First-principles data

Ti2N2O (Cmc21) by DFT (PBEsol) → lowest optical phonon at the zone centre (negative if imaginary) 105.2 cm⁻¹, mean electronic relative permittivity 6.027
MoTi3CN3 (Amm2), biaxial ε_∥ = -2%, (001) plane by MACE-MPA-0 (machine-learned potential) → volume 9.5 Å³ per atom
PdTe2 (palladium ditelluride) (P-3m1) by DFT (PBEsol) → volume 23.9 Å³ per atom; vs measured: volume = 23.90 Å³/atom (113 K, diffraction)
GeSc2Se2Te2 (I-4m2) by PET-MAD-S 1.6 (machine-learned potential) → formation energy -1.09 eV per atom